First-principles data

Within PBEsol, Ba3WO6 (R-3) (+1.6% biaxial strain in the (0001) plane, other dimensions held) is found to have an electron effective mass of 1.01 m_e.
Within r2SCAN, In1 Pd2 Sb1 (Pmma) is found to have a density of states within about 0.2 eV of the Fermi level of 0.328 states/eV per atom.
O3 Ti1 Y1 (P6_3/mmc) was studied in PBEsol+U, where its theoretical band gap equals 0.00 eV. Experiment gives O3 Ti1 Y1 (perovskite, Pnma) a band gap of 1.0 eV (Mott insulator).
Within PBE, Ge1 Mg2 O6 Si1 (R3) (under biaxial strain of +0.5% in the (0001) plane) is found to have a hole mass (harmonic mean over directions) of 2.416 m_e.
Within SevenNet-0 (machine-learned potential), niccolite (NiAs) (under biaxial strain of -2.4% in the (0001) plane) is found to have a volume of 14.1 Å³/atom. In the lab, unstrained NiAs (P63/mmc) shows a volume of 14.07 Å³/atom (diffraction).
Within r2SCAN, BaTaO3 (Pm-3m) is found to have a volume of 13.8 Å³/atom.
A nanosheet of S1 Se1 W1 (biaxially strained in plane by +0.75%) was studied in HSE06, where its theoretical band gap equals 2.22 eV.
Within MACE-MPA-0 (machine-learned potential), Ge1 Mg4 O8 Si1 (I-4) (remark: without LO-TO splitting) is found to have a highest zone-center phonon of 846 cm-1.
Within PET-OMAD-S (machine-learned potential), Al2 La1 Lu1 O6 (P-3m1) (remark: doubtful: it relaxed to a cell whose proportions differ from the given one's by over 8%) is found to have a volume of 12.3 Å³/atom.
Within r2SCAN, Bi2 Pt1 (P-3m1) (initial space group C2/m) (remark: doubtful: it includes the strain energy of another functional's geometry) is found to have a formation energy of -0.22 eV/atom.
Within GFN1-xTB (tight binding), Al2 As5 Ga5 P2 (R3m) (uniaxially strained by +3% along [1-100], zero transverse strain) is found to have an energy relative to the unstrained cell of 6.694 meV/atom and a uniaxial stress, positive in tension of 3.040 GPa.
Within HSE06, a nanosheet of Cl3 Cr1 (biaxially strained in plane by +3%) is found to have an electron affinity of 4.54 eV.